Within AM05, Li3AgAl4O8 (R-3m) is found to have a mean electron mass of 0.67 m_e.
Within r²SCAN, SrTa2O6 (P-31m) ((10-10)-plane biaxial strain: +2.4%) (remark: doubtful) is found to have a mean electron mass of 1.59 m_e.
V4Co5Sb5 (I-4) ((100)-plane biaxial strain: -1%) was studied in r²SCAN (remark: doubtful), where its mean electron mass equals 1.13 m_e.
B2SbAs (Cm) (+3% uniaxial strain along [100]) was studied in HSE12s, where its mean electron mass equals 0.29 m_e.
Within HSE, K2NaLaF6 (I4/m) is found to have a mean electron mass of 0.57 m_e.
Within MGGAC, Al4CO4 (Cmc21) is found to have a mean electron mass of 0.41 m_e.
Within LAK, MgCdZn2S4 (R3m) is found to have a mean electron mass of 0.23 m_e.
pyrite-type GeN2 (Pa-3) (-2% uniaxial strain along [111]) was studied in LDA (remark: doubtful), where its mean electron mass equals 0.49 m_e.
Within HSE, Rb2PbTe2 (Ibam) ((001)-plane biaxial strain: +0.75%) (remark: doubtful) is found to have a mean electron mass of 0.93 m_e.
Within r²SCAN, tetragonal PtS ((001) plane strained biaxially by +1.5%, remaining dimensions unchanged) is found to have a mean electron mass of 1.00 m_e.
LaTlTe2 (R-3m) was studied in LDA, where its mean electron mass equals 0.62 m_e.
Within LDA, SrAlGeH (P3m1) is found to have a mean electron mass of 0.22 m_e.
Ag2Mo2O7 (P-1) was studied in r²SCAN (remark: doubtful), where its mean electron mass equals 2.10 m_e.
Within TASK, HgSe (P3_221) is found to have a mean electron mass of 0.52 m_e. Experiment gives HgSe (zinc blende, F-43m) an electron mass of 0.03 m_e.
MgSiN2 (Cm) (in the unit cell of MgGeN2) was studied in TASK, where its mean electron mass equals 0.33 m_e.
Within HSE, LaSiNbO6 (P-31c) is found to have a mean electron mass of 1.35 m_e.
Within rVV10, C8H6N2S6 (P2_1/c) (P = 1 GPa) is found to have a mean electron mass of 0.48 m_e.
Within MGGAC, C8H6Se2 (P21/c) (at 2 GPa) (remark: doubtful) is found to have a mean electron mass of 2.02 m_e.
TiSi3O8 (P2/m) (+1.5% biaxial strain in the (001) plane, other dimensions held) was studied in r²SCAN (remark: doubtful), where its mean electron mass equals 1.20 m_e.
SnS2 (R-3m) (at 4 GPa) was studied in r²SCAN, where its mean electron mass equals 0.38 m_e.
Within r²SCAN, Al3B2P5 (I-4m2) is found to have a mean electron mass of 0.36 m_e.
Within r²SCAN, ilmenite-type NiTiO3 (P = 8 GPa) is found to have a mean electron mass of 1.91 m_e.
Li5PSe (P4/mmm) was studied in r²SCAN, where its mean electron mass equals 0.45 m_e.
Within r²SCAN, CsRb3Cd4O2S4 (P1) (in the unit cell of CsRb3Cd4O2Se4) is found to have a mean electron mass of 0.27 m_e.
Cs4Au2BiP (Amm2) was studied in rSCAN (remark: doubtful), where its mean electron mass equals 0.51 m_e.
wurtzite ZnS (P63mc) (+3% biaxial strain in the (11-20) plane) was studied in AM05, where its mean electron mass equals 0.17 m_e. As measured, unstrained ZnS (P63mc) has an electron mass of 0.28 m_e (experimental value quoted from Madelung's 1992 compilation).
BiSb5Te9 (P3m1) was studied in r2SCAN+D3(BJ), where its mean electron mass equals 0.12 m_e.
Within GGA-PBEsol, K2H4SnS2O10 (P-1) (remark: doubtful) is found to have a mean electron mass of 1.90 m_e.
Ga4B3N7 (R3) was studied in r²SCAN (remark: doubtful), where its mean electron mass equals 0.54 m_e.
Within LDA, Y3NbO7 (Pnma) (remark: doubtful) is found to have a mean electron mass of 2.22 m_e.
Within rev-vdW-DF2, CuNCO (P2_1/m) ((001)-plane biaxial strain: -1.5%) (remark: doubtful: it relaxed to a cell whose proportions differ from the given one's by over 8%) is found to have a mean electron mass of 0.98 m_e.
Within HSEsol, CsTlCu2Br4 (I222) (remark: doubtful: this method may have relaxed the cell to another structure than the given one) is found to have a mean electron mass of 0.69 m_e.